First-principles data

orthorhombic AlNaB14 [Imma] was studied in r2SCAN shifted to the HSE06 gap, where its calculated E_onset − E_g equals 0.86 eV, its E_onset (direct absorption, α = 10/μm) equals 3.74 eV, its α_dir(589 nm) equals 0.00 per μm and its η_max of an ideal 0.5 μm thick solar cell (direct transitions only) equals 2.7 %.
Within r²SCAN, PrPd2As2 [I4/mmm] is found to have a mean Bader atomic volume of praseodymium of 20.7 Å^3, a mean Bader atomic volume of palladium of 18.2 Å^3 and a mean Bader atomic volume of arsenic of 19.6 Å^3.
6H-zinc(II) sulfide was studied in r2SCAN shifted to the HSE06 gap, where its long-wavelength limit of the optical refractive index n_∞ equals 2.28, its high-frequency dielectric constant ε_∞ equals 5.21, its RI at 589 nm equals 2.37, its Δn (long-wavelength limit) equals 0.006, its optical birefringence at 589 nm equals 0.007 and its reciprocal dispersive power equals 20. Experimentally, ZnS (F-43m) has a refractive index of 2.37 (at 589 nm). Experimentally, ZnS (phase not stated) has an electronic permittivity of 5.07 (square of refractive index, labelled sodium D line). Experimentally, ZnS (wurtzite, P63mc) has a size of the birefringence of 0.02.
monoclinic La4GeTeSe2 [P2/m] was studied in r2SCAN+rVV10, where its ħω_p (intraband, unscreened) equals 3.51 eV, its lowest principal unscreened plasma frequency equals 3.17 eV, its lowest-energy plasmon equals 10.97 eV, its total solar absorptance of an opaque surface equals 63 %, its luminous transmittance of a 10 nm thick film equals 56 % and its hyperbolic spectral bandwidth Δ(ħω) equals 0.00 eV.
orthorhombic ScCeSrO4 [Cmc2_1] was studied in r2SCAN+U, where its magnetization equals 0.11 T.
monoclinic NpBa2Tl3S6 [C2/m] was studied in r2SCAN+rVV10 shifted to the HSE06 gap, where its calculated E_onset − E_g equals 0.11 eV, its E_onset (direct absorption, α = 10/μm) equals 2.33 eV, its α_dir(589 nm) equals 3.8 per μm and its η_max of an ideal 0.5 μm thick solar cell (direct transitions only) equals 27.3 %.
Within r²SCAN, hexagonal InIrMg2 [P6_3/mmc] is found to have an imaginary dielectric function ε_2 (interband only) at 0.5 eV of 56, an imaginary dielectric function ε_2 (interband only) at 0.75 eV of 39, an imaginary dielectric function ε_2 (interband only) at 1 eV of 23, an imaginary dielectric function ε_2 (interband only) at 1.25 eV of 14, an imaginary dielectric function ε_2 (interband only) at 1.5 eV of 13 and an imaginary dielectric function ε_2 (interband only) at 2 eV of 15.
Within r²SCAN, orthorhombic NiZr3Si2 [Pnma] is found to have a first-neighbor distance r(Ni–Si) of 2.32 Å, a first-neighbor distance r(Zr–Ni) of 2.61 Å and a first-neighbor distance r(Zr–Si) of 2.75 Å.
Within r²SCAN, Y2Pd2In [Immm] is found to have a wavelength of the reflectance dip of 400 nm and a reflectance at the local minimum of the reflection spectrum of 34 %.
tetragonal AgRu2Y3 [P4/mmm] was studied in r²SCAN, where its mean Bader effective charge Q_B of Y equals 1.52 e, its mean Bader effective charge Q_B of Ru equals -1.73 e and its mean Bader effective charge Q_B of Ag equals -1.10 e.
hexagonal Ga2Gd [P6/mmm] was studied in r²SCAN, where its relative change in magnetic moment per unit volumetric strain, (dM/M)/(dV/V) equals 0.03 and its bulk modulus equals 77.4 GPa.
rhombohedral CaTl3Na3Br8 [R-3m] was studied in HSE06, where its calculated direct gap E_g^dir equals 4.23 eV, its calculated band gap including spin-orbit coupling equals 3.39 eV and its calculated minimum vertical band gap in the presence of SOC equals 3.97 eV.
Within r2SCAN+rVV10, Cs3ErY2S6 [C2/m] (remark: 4f levels left out) is found to have an energy above the convex hull of 3 meV per atom and a ρ of 4.56 g/cm^3.
Within r2SCAN+rVV10, orthorhombic ordered CsNa0.5Li0.5Se [Ibam] is found to have a per-atom electron population of the occupied Cs(5p) states of 5.9, an occupied Cs 5p band centre relative to the VBM of -8.43 eV, a per-atom electron population of the occupied Se(4p) states of 5.4 and an occupied Se 4p band centre relative to the VBM of -0.76 eV.
Within r²SCAN, orthorhombic CuHf2Si4 [Cmcm] is found to have a mean Bader effective charge Q_B of Hf of 1.48 e, a mean Bader effective charge Q_B of Cu of -0.27 e and a mean Bader effective charge Q_B of Si of -0.67 e.
monoclinic C12H11ClFeO [P2_1] was studied in r2SCAN+rVV10, where its conduction-band density-of-states effective mass equals 4.2 m₀, its effective density of states for electrons at T = 300 K equals 2.1e+20 cm^-3, its gap to the next-higher conduction band equals 0.07 eV, its valence band DOS mass equals 29 m₀, its N_v at 300 K equals 4e+21 cm^-3 and its E(VB) − E(VB−1) equals 0.00 eV.